Calculated properties

(CH3)3GeN(CH3)2 (T = 130 °C)
functional: B3LYP-D3(BJ) energies with OrbMol vibrations in transition-state theory and a hole-coating simulation
log10 of the slower surface's coated share: -10.8

Y2GaSbO7 in #74, ion: Cu, by: interstitial, directions: 1
functional: r2SCAN (on a learned potential's structures, which DFT didn't relax again where its forces were small, with any size correction from that potential's own relaxations)
migration barrier for interstitial Cu: 1.35 eV

rubidium hexafluorozirconate (Rb2ZrF6) in #63, element: F, temperature: 800, vacancies: 0
functional: PET-MAD, by classical dynamics
remark: from simulated cells that differ widely
log10 of F's tracer diffusion coefficient (or its upper limit) at 800 K in the perfect crystal, in dynamics under a universal potential: -5.65 cm²/s

AlHF2 in C2/c
functional: r2SCAN+rVV10
volume: 10 Å³ per atom

sodium cyanamide (Na2CN2) in #12
functional: r²SCAN
calculated least direct gap: 3.94 eV

LaPtGa in #62
functional: r²SCAN
volume: 22 Å³ per atom

LaRuGa in P4/nmm, (001) surface
functional: RPBE
remark: on (001), nearest to Ga and Ru
barrier to splitting gaseous N2 in RPBE: 1.86 eV
barrier to splitting adsorbed N2 in RPBE: 1.97 eV
transition-state energy for splitting N2 in RPBE: 1.86 eV

CaC6 in #194, (0001)-oriented surface
functional: r2SCAN+rVV10
surface energy: 0.6 J/m²

LaPtP in #194, (10-12)-oriented surface
functional: r2SCAN+rVV10
work function: 3.6 eV

Ca3NiCu2 in #15, (010)-oriented surface
functional: RPBE
barrier to splitting gaseous NH3 in RPBE: 0.29 eV
barrier to splitting adsorbed NH3 in RPBE: 0.78 eV
transition-state energy for splitting NH3 in RPBE: 0.29 eV
adsorption energy of whole NH3 in RPBE: -0.49 eV
energy of NH3's fragments side by side in RPBE: -1.05 eV

TiSiAs in #129
functional: r²SCAN
volume: 16 Å³ per atom

Ti3Ta2Al3 in P63/mcm
functional: r²SCAN
formation energy: -0.2 eV per atom

ScNiP in #194
functional: r²SCAN
calculated band gap: 0.0 eV

SiO2 with the LAU topology and 0 CF2 bridges
functional: r2SCAN-D4
stiffness under even strain: 38.6 GPa
density: 1.82 g/cm³

β-calcium tetraborate, ion: Cu, by: interstitial, directions: 1
functional: r2SCAN (on a learned potential's structures, which DFT didn't relax again where its forces were small, with any size correction from that potential's own relaxations)
migration barrier for interstitial Cu: 1.48 eV

rubidium zirconate (Rb2ZrO3) in #64
functional: r²SCAN
volume: 22 Å³ per atom

marcasite-type ruthenium diantimonide
functional: r2SCAN+rVV10
calculated band gap: 0.1 eV
experiment: band gap 0.33 eV (electrical transport)

CuI doped with lithium (10^16.8 cm⁻³) and silver (10^18.4 cm⁻³) and annealed at 200 °C following growth at 275 °C in 10^−3 bar of hydrogen with anion share 0.7
functional: VASP (PBEsol with hybrid band edges)
remark: hydrogen from H2 or its compound with the anion, whichever gives it the lower chemical potential
log10 of the holes per cm³: 18.84
log10 of the compensating charge per cm³: 17.45
log10 of the solubility per cm³: 21.32
supersaturation: -0.318 eV

K4Na6Ba2O7 in P-3m1
functional: r²SCAN
volume: 18 Å³ per atom

CsYSe2 in #194
functional: r2SCAN+rVV10
density: 4.94 g/cm³
energy above competing phases: -91 meV/atom
cohesive energy: 4.68 eV/atom

GdTiAs in #139
functional: r²SCAN
density: 7.50 g/cm³
energy above competing phases: 70 meV/atom
cohesive energy: 4.95 eV/atom
states at Fermi level: 0.73 per eV per atom

BaSrPdAg in #216, (110)-oriented surface
functional: r2SCAN+rVV10
surface energy: 0.6 J/m²

Si: the Si(001) surface with 1 C, 1 Ge and 1 H added, structure f5deb3
functional: r²SCAN
energy from the start: -0.49 eV

SnSe doped with sodium (10^19.6 cm⁻³) and lead (10^20 cm⁻³) at a growth temperature of 550 °C and an anion share of 1
functional: VASP (PBEsol)
log10 of the holes per cm³: 20.25
log10 of the compensating charge per cm³: 14.2
log10 of the solubility per cm³: 20.70
supersaturation: -0.252 eV